Simulation summary

formula; symmetry; lab value; method; remark; highest phonon wavenumber at q = 0 (without LO–TO splitting) [cm⁻¹]
ordered Ba0.2Sr0.8O; C2/m, monoclinic; -; DFT (r2SCAN); without LO-TO splitting; 411
MgGa2; P63/mmc; -; DFT (r2SCAN); "has imaginary modes; without LO-TO splitting"; 225
Cu2Ru3O8; C2/m; -; DFT (r2SCAN); without LO-TO splitting; 720
Ta2FePtSn2; I-42d, tetragonal; -; DFT (r2SCAN); without LO-TO splitting; 288
BiP5; P21/m, monoclinic; -; DFT (r2SCAN); "has imaginary modes; without LO-TO splitting"; 471
AgTiTeO6; C2/c, monoclinic; -; DFT (r2SCAN); without LO-TO splitting; 706
K3TaS4; Pnma, orthorhombic; -; r2SCAN+rVV10; without LO-TO splitting; 450
SrCuTeF; P4/nmm, tetragonal; -; DFT (r2SCAN); "has imaginary modes; without LO-TO splitting"; 271
alarsite (AlAsO4); -; -; DFT (r2SCAN); without LO-TO splitting; 1028
alpha-CoSn3; -; -; DFT (r2SCAN); "has imaginary modes; without LO-TO splitting"; 206
Sr3Pd2O6; C2/c; -; DFT (r2SCAN); without LO-TO splitting; 579
BaTiO3; C2221, orthorhombic; BaTiO3 (P4mm): highest zone-centre phonon = 519 cm⁻¹ (polycrystal, Raman); DFT (r2SCAN); "has imaginary modes; without LO-TO splitting"; 790
CdRh2O4; Fd-3m, cubic; -; DFT (r2SCAN); without LO-TO splitting; 623
Mg2GeS4; I-42m; -; DFT (r2SCAN); without LO-TO splitting; 399
Ni(O2)F; C2221; -; r2SCAN+U; without LO-TO splitting; 1152
Sr2IrO5; Pnma, orthorhombic; -; DFT (r2SCAN); "has imaginary modes; without LO-TO splitting"; 769